Calculated properties

## zinc sulphide (P6₃mc, No. 186), input structure: variant 1 in space group P63mc
WC results
volume: 19.2 A^3/atom
experiment: ZnS (16-layer polytype, P63mc): volume = 19.78 Å³/atom (diffraction)

## Pb₂AlPd₃Cl₂ (Imm2, No. 44)
rev-vdW-DF2 results
volume: 22.7 A^3/atom

## ordered Ga₀.₅Al₀.₅As (Ima2, No. 46)
DFT-PBEsol results
volume: 23.0 A^3/atom

## siderite (ferrous carbonate) (R-3c, No. 167), under uniaxial strain of +1.5% in the [1-100] direction
PET-OMat-S (machine-learned potential) results
volume: 10.3 A^3/atom
experiment: unstrained FeCO3 (R-3c): volume = 9.76 Å³/atom (diffraction)

## CrMoW₂C₄ (Pmm2, No. 25), ordered, space group Pmm2, 67% unlike pairs
DFT-r2SCAN results
volume: 10.0 A^3/atom

## ordered Sn₀.₅Ge₀.₁Si₀.₄ (R3m, No. 160), -1% biaxial strain parallel to (11-20)
PET-MAD-S 1.6 (machine-learned potential) results
volume: 27.1 A^3/atom

## TaSi₄C₃Ge₂ (P3m1, No. 156), pressure: 1 GPa
rVV10 results
volume: 14.6 A^3/atom

## CSi₂ (P-3m1, No. 164)
revPBE results
volume: 15.8 A^3/atom

## h-BN (P63/mmc), at 3 GPa
rev-vdW-DF2 results
volume: 8.4 A^3/atom
experiment: BN (P63/mmc) at ambient pressure: volume = 9.04 Å³/atom (diffraction)

## stannite Cu2CdSiTe4 (I-42m)
DFT-r2SCAN results
volume: 27.9 A^3/atom

## NbTaCN (P3m1, No. 156), -3.6% biaxial strain parallel to (10-10)
PET-MAD-S 1.6 (machine-learned potential) results
volume: 13.3 A^3/atom

## AlTi₂LaO₆ (Pmn2₁, No. 31)
MACE-MPA-0 (machine-learned potential) results
volume: 11.2 A^3/atom